DFT results

GLLB-SC predicts that niobium iron antimonide half-Heusler (+1.5% strain applied along the [001] axis) has a theoretical direct band gap of 1.941 eV. HSE06@PBE predicts that alpha-quartz silica in P3<sub>1</sub>21, No. 152 (at 20 gigapascals) has a theoretical direct band gap of 8.632 eV. Experiment gives SiO2 (P42/mnm) at ambient pressure an optical gap of 8.75 eV (single crystal, 290 K, optical absorption threshold). HSE06@PBE gives SnSi<sub>5</sub>Ge<sub>6</sub> in C2, No. 5 a theoretical direct band gap of 1.074 eV. DFT (PBE) predicts that Mg<sub>2</sub>PBr in R3m, No. 160 (ε<sub>biax</sub> = -2% in the (11-20) plane) has a theoretical direct band gap of 0.344 eV. PBE0 gives GaS in P-6m2 (+3% biaxial strain in the (0001) plane) a theoretical direct band gap of 2.395 eV. Experiment gives unstrained GaS (P63/mmc) a smallest direct gap of 2.83 eV (single crystal, 298 K, peak position, possibly excitonic, reflection peak). hybrid DFT (HSE06) predicts that Al4As3P in P-43m has a theoretical direct band gap of 2.052 eV. DFT (PBE) predicts that titanium dioxide in Pbcn, No. 60 (at the lattice parameters of SnO<sub>2</sub>) has a theoretical direct band gap of 2.225 eV. Experiment gives unstrained TiO2 (anatase, I41/amd) a smallest direct gap of 3.98 eV (experiment quoted from earlier work). hybrid DFT (HSE06) predicts that Sn<sub>2</sub>ZrTiO<sub>6</sub> (tin zirconium titanium oxide) in P4/mmm, No. 123 (at 12 gigapascals) has a theoretical direct band gap of 2.078 eV. GW (G₀W₀@PBE) gives LaInS<sub>3</sub> (lanthanum indium sulfide) in P3m1, No. 156 a theoretical direct band gap of 2.322 eV. r2SCAN0 gives aluminum tantalate in P-4m2, No. 115 a theoretical direct band gap of 5.651 eV. HSE06@PBE gives Hf<sub>2</sub>SnSiO<sub>8</sub> in I-4m2, No. 119 (ε<sub>biax</sub> = -1.5% in the (110) plane) a theoretical direct band gap of 5.516 eV. r2SCAN+D4 gives K<sub>2</sub>SeO in P6<sub>3</sub>mc, No. 186 (+1.6% strain applied along the [0001] axis) a theoretical direct band gap of 1.307 eV.